formula & symmetry & case & method & remark & electron affinity [eV] & experiment \\
\hline
ordered Cd0.5Zn0.5O(11-20) surface & P3m1 & 5.1 Å thick film & LDA & - & 5.1 & - \\
ordered HgS0.5Se0.5(10-10) surface & P6_3mc & 3.8 Å thick film & PBE & - & 4.8 & - \\
WSeS & C2/m & two-dimensional (2D) nanosheet, 2L & PBE0@PBE & - & 3.2 & - \\
baddeleyite-type TiO2(001) surface & - & 10.0 Å thick film & HSE06+D3(BJ)-ATM & - & 4.4 & TiO2 (phase not stated): electron affinity = 3.9 eV \\
In3PAsSb(010) surface & Imm2 & 6.5 Å thick film & r²SCAN & - & 4.5 & - \\
ordered Cd0.5Hg0.5Te(11-20) surface & R3m & 4.7 Å thick film & PBE & - & 3.7 & - \\
layered hexagonal AlN(11-20) surface & P6_3/mmc & 9.9 Å thick film & PBEsol & - & 2.7 & AlN (phase not stated): electron affinity = 1.9 eV (clean surface, approximate) \\
rock-salt SrSe & Fm-3m & (110) surface, 8.8 Å film & PBE0@PBE & - & 1.7 & SrSe (Fm-3m): electron affinity = 1.77 eV (temperature dependence of conductivity and thermionic emission) \\
SnSe2(001) surface & Fd-3m & 11.1 Å thick film & PBEsol+D3(BJ) & - & 5.3 & SnSe2 (P-3m1): electron affinity = 5.18 eV (n-type) \\
HfSSe & - & neutral Hf vacancy in a sheet, 36-site supercell & HSE06 & - & 6.3 & - \\
HfPtSSe3 & Pm & sheet, 2 layers & LDA & doubtful & 5.0 & - \\
ordered Cs0.5K0.5Br(11-20) surface & R-3m & 7.4 Å thick film & HSE06@PBE & - & 1.5 & - \\
Sn2GeSTe2(11-20) surface & P3m1 & 6.3 Å thick film & PBE & - & 4.1 & - \\
In3As2Sb(11-20) surface & P3m1 & 4.4 Å thick film & PBEsol & - & 3.7 & - \\
CuPt-type In0.5Ga0.5P(11-20) surface & - & 6.0 Å thick film & PBEsol & - & 4.9 & - \\
BeGeAs2(11-20) surface & R3m & 3.8 Å thick film & revPBE & - & 4.1 & - \\
ordered CdS0.5Se0.5(11-20) surface & P3m1 & 8.4 Å thick film & PBEsol & - & 4.3 & - \\
Ba2Si(111) surface & Fm-3m & 4.6 Å thick film & r²SCAN & - & 1.7 & - \\
SnBeS2 & Cm & two-dimensional (2D) nanosheet, 1 monolayer & PBE+D3 & doubtful & 4.1 & - \\
ordered Bi2S1.5Te1.5 & - & two-dimensional (2D) nanosheet & PBE & - & 4.8 & - \\
ordered PbSnI3.5Br0.5 & - & two-dimensional (2D) nanosheet & HSEsol & doubtful & 4.0 & - \\
3R-WS2 & R3m & sheet, 3 layers & PBE & doubtful & 3.9 & - \\
Mo3TlTe3(0001) surface & P6_3/m & 9.1 Å thick film & PBEsol & - & 4.4 & - \\
sylvite (KCl) & - & (110) face, 8.8 Å thick film & HSE06@PBE & - & 1.2 & KCl (Fm-3m): electron affinity = 0.38 eV (single crystal, additively coloured crystal with K colloids, 300-450 C, assuming metal work function 2.2 eV, electronic conductivity temperature dependence) \\